DFT results

According to MGGAC, an In substitutional on Pd in GeNiPd (space group P4/nmm) (25% In) has a density of states within about 0.4 eV of the Fermi energy of 0.462 states/eV per atom.
At the HSE06 hybrid DFT level, a (110)-oriented surface of BCoNi2 (space group Cmcm) (5.2 Å film) (remark: doubtful: the cells may be in different spin or electronic states, so their differences needn't come from the stated change) shows a vacuum work function of 4.55 eV.
At the r2SCAN meta-GGA level, the (010) surface of Ba2MgAl2As4 (space group C2/m) (4.0 Å film) shows a valence band maximum below the vacuum level of 3.72 eV.
At the PET-MAD-S 1.6 (machine-learned potential) level, AsSbY2 (space group P6_3/mmc) shows an E_form of -1.58 eV atom⁻¹.
At the DFT (PBEsol) level, the (010) surface of ZrWMoN2 (space group Cc) (10.4 Å film) shows a surface energy σ of 2.63 J/m².
According to HSEsol, pentavanadium octasulfide (space group C2/m) has a density of states within about 0.4 eV of the Fermi energy of 0.129 states/eV per atom, a spin polarisation of the electronic states near the Fermi level of -17.58 % and a largest atomic spin magnetic moment of 1.888 μB. In the lab, it shows an ordered moment of 1.5 μB (for V, neutron diffraction).
According to DFT (PBEsol), Al3Bi4H4InRb4 (space group P3m1) has an average electron effective mass of 0.04 m0.
According to DFT (PBEsol), the (11-20) surface of FeCo4Ni3 (space group R3m) (3.7 Å film) (remark: doubtful) has a density of states within about 0.2 eV of the Fermi energy of 1.476 states/eV per atom and a spin polarisation of the electronic states near the Fermi level of -69.43 %.
According to DFT (PBEsol), a (100)-oriented surface of Co5MnZn2 (space group I4/mmm) (6.0 Å film) has a density of states within about 0.2 eV of the Fermi energy of 1.166 states/eV per atom, a spin polarisation of the electronic states near the Fermi level of -44.08 % and a largest atomic spin magnetic moment of 3.088 μB.
According to DFT-LDA, Ag3Ca4Rh (space group R-3m) has a theoretical VBM–CBM gap of 0.00 eV.
At the HSE06 hybrid DFT level, a (100)-oriented surface of GaInTe3 (space group C2) (12.8 Å film) shows a surface energy σ of 0.27 J/m².
At the HSE06 hybrid DFT level, a (100)-oriented surface of Fe4Ge2Y (space group P4_2/mnm) (7.1 Å film) (remark: doubtful) shows a vacuum work function of 4.68 eV.
At the DFT (PBEsol) level, HgIrLa2Rh2 (space group C2/m) shows a density of states within about 0.4 eV of the Fermi energy of 0.677 states/eV per atom, a frequency of the highest optical mode at Γ in the computed cell of 235.7 cm^-1 and an alloy formation enthalpy from the R-3m parent compounds La2Rh3Hg and La2Ir3Hg of -1.770 meV atom⁻¹.
At the PET-OMat-S (machine-learned potential) level, FePd5 (space group Cmmm) shows an E_form of -0.10 eV atom⁻¹.
According to PET-MAD-S 1.6 (machine-learned potential), Pb3S3Se2Sn2 (space group I4mm) has a lowest zone-center optical phonon frequency (negative if imaginary) of -93.84 cm^-1.
At the GAM level, a (110)-oriented surface of Ag2GeHgSe2Te2 (space group Fmm2) (12.3 Å film) (remark: doubtful: it includes the strain energy of another functional's geometry) shows a surface energy σ of 0.26 J/m².
According to DFT-LDA, a Zn substitutional on Al (site 5 of 6) in Al6P5Sb (space group P3m1) (16.7% Zn) has a theoretical width of the largest electronic gap close to EF of 0.211 eV and a theoretical energy gap between occupied and unoccupied states of 0.000 eV.
According to GAM, a neutral C interstitial in Ca2RhPt3Ga4 (space group P-4m2) (30-atom cell) has a density of states within about 0.4 eV of the Fermi energy of 0.468 states/eV per atom.
At the r2SCAN meta-GGA level, a neutral Sr interstitial in SrRu2GeAs (space group I4mm) (25-atom cell, from the pure elements) shows an energy of formation of 4.73 eV.
At the HSE06 hybrid DFT level, a P substitutional on O (site 2 of 2) in Bi2LaO6Sc (space group R3) (1 in 24) (remark: doubtful: two programs disagree under PBEsol) shows a substitution energy E_sub of 4.96 eV.
According to DFT (PBEsol), a neutral Sc antisite on the Au site (site 1 of 2) in Au4InSc5 (space group P4/mmm) (40-atom cell) has a density of states within about 0.4 eV of the Fermi energy of 0.940 states/eV per atom.
According to r2SCAN meta-GGA, a (110)-oriented surface of GdRhSi (space group Pnma) (3.7 Å film) has a density of states within about 0.2 eV of the Fermi energy of 0.523 states/eV per atom, a spin polarisation of the electronic states near the Fermi level of 13.01 % and a largest atomic spin magnetic moment of 6.956 μB.
At the TPSSh level, In2AlPSbAs (space group Pm) shows an E_onset (α = 10 μm⁻¹) of 2.257 eV, a R(589 nm) of 33.69 %, a n(589 nm) of 3.737, an imaginary part of the refractive index at 589 nm of 0.323, a n(193 nm) of 1.273 and an imaginary part of the refractive index at 193 nm of 2.587.
According to HSE06 hybrid DFT, a Br substitutional on O (next to 2 Si) in Bi2O9Si3 (space group P6_3/m) (1 in 18) has a theoretical width of the largest electronic gap close to EF of 4.342 eV and a theoretical energy gap between occupied and unoccupied states of 0.000 eV.
According to rVV10, Mo3S6Se2V (space group Pm) has a density of states within about 0.4 eV of the Fermi energy of 0.350 states/eV per atom.
According to r2SCAN meta-GGA, a (110)-oriented surface of AsCu4 (space group I4/m) (12.3 Å film) has a ⟨dNN⟩ of 2.438 angstrom, a slab thickness d between the centres of the outermost atoms of 11.04 angstrom and a min. internuclear distance of 2.335 angstrom.
At the HSE06 hybrid DFT level, BHf4In2N (space group P-3m1) (remark: doubtful: it includes the strain energy of another functional's geometry) shows an E_form of -0.80 eV atom⁻¹.
At the DFT (PBEsol) level, a (100)-oriented surface of NiPt3 (space group I4/mmm) (5.7 Å film) shows a vacuum work function of 5.59 eV.
At the r2SCAN+SOC level, the (0001) surface of Ta3W (space group R-3m) (5.6 Å film) (remark: doubtful: it includes the strain energy of another functional's geometry) shows a surface energy σ of 3.19 J/m².
According to DFT (PBEsol), InAlSeS (space group Cm) has a mean atomic volume of 26.5 A^3/atom.
According to r2SCAN meta-GGA, a (110)-oriented surface of CaIrP (space group I4_1md) (11.7 Å film) has a theoretical VBM–CBM gap of 0.00 eV.
According to r2SCAN meta-GGA, a (001)-cut slab of CaLaSi2 (about 13 Å thick (on the ordered crystal's own axes)) has a density of states within about 0.2 eV of the Fermi energy of 0.425 states/eV per atom.